Simulation summary

At the PBEsol level, MoB4 (molybdenum tetraboride) [Immm] shows a V/N of 8.4 A^3/atom.
At the CHGNet 0.3.0 (machine-learned potential) level, Cu2Ni4PtCo [P3m1] (2.5 GPa) shows a V/N of 11.7 A^3/atom.
At the MEAM (force field) level, Fe3Co2 [I4/mmm] (+0.75% biaxial strain in the (001) plane) shows a V/N of 11.7 A^3/atom.
According to PET-OMAD-S (machine-learned potential), Y6GaC2Pb [P4/mmm] has a V/N of 22.6 A^3/atom.
According to LDA, ZrTi3O8 [C2/m] (at 3 GPa) has a V/N of 10.5 A^3/atom.
At the PBE level, ordered In0.5Ga0.5P0.25Sb0.25As0.5 [C2] (6 GPa) shows a V/N of 24.8 A^3/atom.
At the PBE level, KCsTeCl6 [F-43m] shows a V/N of 32.7 A^3/atom.
In experiments on Mg2Pb (Fm-3m), the volume is 26.38 Å³/atom (293 K, diffraction). According to PBE, Mg2Pb (magnesium plumbide) [Fm-3m] has a V/N of 27.4 A^3/atom.